{"compound": "carbon", "space_group": "R-3m, No. 166", "system": "(0001) in-plane biaxial strain of -3%, no out-of-plane cell relaxation", "method": "DFT-HSE06", "calculated band gap Eg [eV]": 0.00, "experimental value": "unstrained C (phase not stated): band gap 5.2 eV"}
{"compound": "potassium antimonide", "space_group": "P63/mmc, No. 194", "method": "GW (G0W0@PBE)", "calculated band gap Eg [eV]": 0.83, "experimental value": "band gap 1.1 eV (hexagonal, n-type photocathode)"}
{"compound": "B3P2Sb", "space_group": "I-4m2", "method": "DFT-PBEsol", "calculated band gap Eg [eV]": 0.37}
{"compound": "layered lithium cobaltate", "system": "under an applied pressure of 1.5 GPa", "method": "GW (G0W0@PBEsol)", "calculated band gap Eg [eV]": 1.87}
{"compound": "PdAgSnSb", "space_group": "P3m1", "method": "WC", "calculated band gap Eg [eV]": 0.00}
{"compound": "antifluorite Mg2Ge", "space_group": "Fm-3m", "system": "at 1.5 GPa", "method": "DFT-PBEsol", "remark": "doubtful: the gap is so narrow that the bands may be crossed or inverted", "calculated band gap Eg [eV]": 0.06, "experimental value": "Mg2Ge (Fm-3m) at ambient pressure: band gap 0.74 eV (extrapolated to 0 K)"}
{"compound": "Ta2B", "space_group": "P-3m1", "system": "on the lattice of Ta2C", "method": "DFT-PBEsol", "calculated band gap Eg [eV]": 0.00, "experimental value": "unstrained Ta2B (C16 (Al2Cu type), I4/mcm): band gap 0 eV (a metal, no gap)"}
{"compound": "Sr2PI", "space_group": "R-3m", "method": "HSE06@PBE", "calculated band gap Eg [eV]": 2.30}